| Formula | Symmetry | Case | Functional | Remark | Highest zone-center phonon frequency [cm-1] | observed |
|---|---|---|---|---|---|---|
| ZnO | - | +0.8% uniaxial strain along [1-100] | r2SCAN+D3(BJ)-ATM | without LO-TO splitting | 548 | ZnO (P63mc): highest zone-centre phonon 552 cm⁻¹ (the silent B1 mode, at 10 K, by inelastic neutron scattering, on a single crystal) |
| ZnAsS | Pnma | - | PET-OMat-S (machine-learned potential) | without LO-TO splitting | 298 | - |
| hcp Ti | - | - | PET-OMat-S (machine-learned potential) | without LO-TO splitting | 241 | - |
| rhombohedral GaLaO3 | - | +2.4% biaxial strain in the (0001) plane, other dimensions held | DFT-r2SCAN | without LO-TO splitting | 656 | - |
| Sr2TiPbO6 | P4/mmm | - | DFT-PBE | without LO-TO splitting | 727 | - |
| Li2SbNbO6 | Amm2 | - | DFT-PBE | without LO-TO splitting | 849 | - |
| CuNiS2 | P-6m2 | - | MACE-MPA-0 (machine-learned potential) | without LO-TO splitting | 338 | - |
| ordered CdS0.5Se0.5 | P-4m2 | +1.5% biaxial strain in the (001) plane | PET-OMat-S (machine-learned potential) | without LO-TO splitting | 228 | - |